wurtzite boron nitride, -1.6% biaxial strain parallel to (11-20) / HSE06@PBE / calculated min. direct gap 9.921 eV; vs experiment: BN (hexagonal (layered), P63/mmc): smallest direct gap 6.42 eV (film, 300 K, photocurrent excitation spectroscopy)